Simulation summary

r²SCAN run on As1 K1 S1 Sn1 (P3m1) finished: density = 3.62 g/cm³, energy above competing phases = 114 meV/atom, cohesive energy = 3.10 eV/atom
r²SCAN run on K1 Te2 Y1 (R-3m) finished: density-of-states mass of the holes = 1.115 mₑ, holes' distance to the next band at their edge = 0.00 eV, complexity factor of the electrons = 4.6
r2SCAN+D4 run on gallium monoselenide (C2/m) finished: net magnetic moment = 0.00 μB per atom
r²SCAN run on NaCa2IO6 (P21/c) finished: electronic permittivity by r2SCAN = 3.17
r2SCAN, from the optical spectrum run on B1 Na1 Pt1 (P-6m2) finished: plasma energy of the free electrons = 6.88 eV
HSE06 run on As2 Ge2 Mg1 S2 (P-3m1) finished: calculated least direct gap = 1.84 eV
r²SCAN run on C2 Cd1 O6 Rb2 (R-3m) finished: net magnetic moment = 0.00 μB per atom
HSE06 run on Ac1 Na1 S2 (R-3m) finished: calculated band gap = 3.60 eV
r2SCAN+rVV10 run on I1 In1 Li1 (I4/mmm) finished: net magnetic moment = 0.00 μB per atom
r²SCAN run on DyZnSn (P63/mmc) finished: volume = 22.9 Å³ per atom
r2SCAN+rVV10 run on hafnium oxysulfide (P213) finished: mean mass of the heavier carrier = 1.26 mₑ
r2SCAN+rVV10 run on F6 In3 Ta1 (P-31m) finished: formation energy = -2.40 eV per atom
a fit to the RPA's screening (on r2SCAN's bands) run on tetragonal CsPb2Cl5 (I4/mcm) finished: inverse range of the screening = 1.22 Å⁻¹
a learned potential, at 300 K with vibrations, on a structure that the potential relaxed and DFT didn't run on H2 Lu1 Na3 O8 Si2 (P-1) finished: volume at 300 K with vibrations by a learned potential = 11.61 Å³ per atom
LDA run on KCaRhH6 (F-43m) finished: net magnetic moment = 0.00 μB per atom
r²SCAN run on orthorhombic samarium manganite finished: density = 7.18 g/cm³, energy above competing phases = -54 meV/atom
HSE06 run on defect chalcopyrite HgAl2Se4 finished: calculated band gap = 2.41 eV
DD-RSH-CAM with spin-orbit coupling run on BiBr3 (C2/m) finished: calculated band gap = 3.32 eV
rev-vdW-DF2 run on thorium(IV) selenide (P21/m) finished: formation energy = -1.78 eV per atom
r²SCAN run on cesium hexabromobismuthate(III) (P42/m) finished: volume = 40.4 Å³ per atom
r²SCAN run on La2 Th1 (R-3m) finished: formation energy = 0.01 eV per atom
PBEsol run on aluminum orthoarsenate (I41md), compare: structure finished: volume in PBEsol = 9.06 Å³ per atom, formation energy in PBEsol = -2.041 eV per atom [experiment: AlAsO4 (P3121): volume = 13.66 Å³/atom (diffraction), formation enthalpy = -1431.1 kJ/mol (298.15 K)]
r²SCAN run on calcium magnesium nitride (P-3m1) finished: electronic permittivity = 5.16, lowest optical vibration at Γ = 188 cm⁻¹, highest vibration at Γ, with the longitudinal shift = 657 cm⁻¹, lowest polar vibration = 188 cm⁻¹, static birefringence = 0.97
r²SCAN run on HF (Cmc21) finished: largest coupling of a longitudinal thickness vibration = 27.1 %, largest longitudinal piezoelectric strain coefficient = 16.2 pC/N, largest longitudinal piezoelectric stress coefficient = 0.99 C/m², largest longitudinal piezoelectric voltage coefficient = 280.0 mV m/N, hydrostatic piezoelectric coefficient = 10.1 pC/N, largest piezoelectric shear coefficient = 14.8 pC/N
r²SCAN run on inverse perovskite lithium strontium hydride finished: highest vibration at Γ, without the longitudinal shift = 1097 cm⁻¹, frequency of the strongest infrared line = 626 cm⁻¹, share of the strongest infrared line in the strength of all = 84 %, strength of the strongest infrared line = 8058 km/mol per formula unit, strength per volume of all the infrared lines = 175.22 km/mol per Å³
r2SCAN, calibrated run on Na6 Sb1 Sn1 (P-3m1), element: Sn finished: isomer shift of ¹¹⁹Sn = 2.16 mm/s
r²SCAN run on lithium tetrafluoroaurate (C2/m) finished: formation energy = -1.89 eV per atom
HSE06 run on LaOI (P4/nmm) finished: calculated least direct gap = 4.70 eV [experiment: optical gap = 4.82 eV (powder, diffuse reflectance edge)]
r2SCAN+rVV10 run on Mg1 Pb2 Te4 Zn1 (P3m1) finished: formation energy = -0.57 eV per atom
r2SCAN+rVV10 run on H3 Na3 S1 Se2 (Cm) finished: largest Brillouin figure n⁷p²/ρv = 495.3 10⁻⁹ m² s/kg, change of the mean refractive index with pressure = 22.72 10⁻³ per GPa, largest stress-optic coefficient = 100.4 per TPa, largest acousto-optic figure of merit for longitudinal sound = 23.59 10⁻¹⁵ s³/kg
r2SCAN+rVV10, for one domain at 0 K run on Cl2 K5 Na1 O2 (Amm2) finished: size of the longitudinal piezoelectric coefficient d along c = 4.3 pC/N
r2SCAN+rVV10 with independent particles and r2SCAN+rVV10's gap, where absorption reaches 1 per μm run on K2NaGaP2 (Ibam) (remark: by direct transitions alone, 0.25 eV above the indirect gap) finished: photon energy at which absorption reaches 1 per μm = 2.07 eV